First-principles data

## ZrAuCuSn in F-43m
DFT-PBEsol results
remark: doubtful
mean Fermi velocity: 4.277 10⁵ m/s

## LaSbO4 in I41/a
r2SCAN+D3(BJ)-ATM results
mean electron mass: 0.49 electron masses

## Ba2GaSbO6 in Fm-3m, #225
r2SCAN+D3(BJ) results
volume: 13.0 Å³ per atom

## RbZnP in P63/mmc, #194
DFT-PBEsol results
elastic Debye temperature: 297.1 K

## InSb-I, ε_[110] = +2.4%, uniaxial
GAM results
energy relative to the unstrained cell: 2.975 meV/atom
uniaxial stress, positive in tension: 1.080 GPa

## CaO2 in Cmcm, #63
DFT-PBEsol results
energy relative to the Immm structure: 43.30 meV/atom

## Sc3AuZn3Si2 in P-62m, #189
PET-MAD-S 1.6 (machine-learned potential) results
energy of formation: -0.72 eV per atom

## AgPt in P4/nmm, #129
vdW-DF-cx results
lowest optical phonon at the zone centre (negative if imaginary): 78.35 cm⁻¹

## In6N5As in P31m, #157
r2SCAN0 results
calculated smallest direct gap: 1.214 eV

## TiRh4 in I4/mmm
DFT-r2SCAN results
volume: 14.1 Å³ per atom

## CsKSb2SSe3 in P1, #1, (001)-plane biaxial strain: -2.25%
DFT-r2SCAN results
energy relative to the unstrained cell: 2.461 meV/atom
mean in-plane stress, positive in tension: -0.484 GPa

## CsK2Rb2F5 in C2/m, #12, ε_[001] = -3%, uniaxial
DFT-PBEsol results
remark: without LO-TO splitting
top optical phonon: 243 cm⁻¹

## SrMg2In in F-43m, #216
PET-OMAD-S (machine-learned potential) results
shear modulus (Hill average): 15.83 GPa
Young's modulus (Hill average): 40.80 GPa
elastic constant C11: 44.39 GPa
elastic constant C12: 26.01 GPa
elastic constant C44: 22.79 GPa
Poisson's ratio (Hill average): 0.288

## ZrTi2AlIn2 in I4/mmm, #139
PET-OMat-S (machine-learned potential) results
remark: without LO-TO splitting
top optical phonon: 311 cm⁻¹

## LaAu2Pt3 in Cmmm, #65
r2SCAN+SOC results
energy of formation: -0.68 eV per atom

## MnAu5 in Cmmm, #65
DFT-PBEsol results
lowest optical phonon at the zone centre (negative if imaginary): 64.18 cm⁻¹

## YScIn2N4 in P4mm, #99
DFT-PBEsol results
volume: 12.7 Å³ per atom

## Ru3Zn2Ge in P2/m
optB88-vdW results
density of states within about 0.4 eV of the Fermi level: 1.025 states/eV per atom

## CdLa3O in Pm-3m, #221
OFR2 results
volume: 25.4 Å³ per atom

## TlScCdF6 in P312
mBEEF results
energy of formation: -3.11 eV per atom

## PdSn2 in Fm-3m, +3% uniaxial strain along [001], other dimensions held
PBEsol+DMFT results
largest lasting moment of a d shell in the paramagnet: 0.023 μB
largest instantaneous moment of a d shell: 0.709 μB
mass enhancement of the quasiparticles: 1.007

## Hf4N2AsSb in P-6m2, #187
DFT-r2SCAN results
calculated band gap: 0.00 eV

## BiSeBr in P63mc, #186
rev-vdW-DF2 results
calculated smallest direct gap: 1.248 eV
experiment: BiSeBr (Pnma): smallest direct gap = 1.54 eV (film, room-temperature photoluminescence peak)

## Sr2AgGa in P4/mmm
DFT-HSE06 results
remark: doubtful: it includes the strain energy of another functional's geometry
energy of formation: -0.25 eV per atom

## Hg2STe in I-42d, #122
DFT-PBEsol results
elastic constant C44: 22.65 GPa
Poisson's ratio (Hill average): 0.367
longitudinal speed of sound in a polycrystal: 2.976 km/s
transverse speed of sound in a polycrystal: 1.365 km/s
elastic Debye temperature: 147.9 K

## MnFe5 in P2/m, #10
DFT-PBEsol results
lattice constant a: 3.941 Å
lattice constant b: 2.766 Å
lattice constant c: 6.242 Å
density: 8.593 g/cm³
mean distance to the nearest neighbour: 2.407 Å
mean distance from Mn to its 8 nearest neighbours: 2.408 Å

## Ba2RuZnO6 in Fm-3m
DFT-PBEsol results
remark: not the ground state
longitudinal speed of sound in a polycrystal: 5.679 km/s
transverse speed of sound in a polycrystal: 2.978 km/s
elastic Debye temperature: 423.3 K

## Hf2RuPd in Fm-3m, #225
r2SCAN+SOC results
calculated band gap: 0.00 eV

## TiHf4AlC2 in P-6m2, #187
DFT-r2SCAN results
density: 10.12 g/cm³
mean distance to the nearest neighbour: 2.451 Å
lattice constant a: 3.232 Å
lattice constant c: 14.74 Å
mean distance from the Hf site to its 3 nearest neighbours: 2.267 Å

## CsPbSb in P63mc, #186
DFT (LDA) results
volume: 39.8 Å³ per atom

## Ag2TiSe3 in Imm2
DFT-PBEsol results
lowest optical phonon at the zone centre (negative if imaginary): 31.70 cm⁻¹

## Ba3ZnN2O in P4/mmm, #123
DFT (LDA) results
lowest optical phonon at the zone centre (negative if imaginary): 57.94 cm⁻¹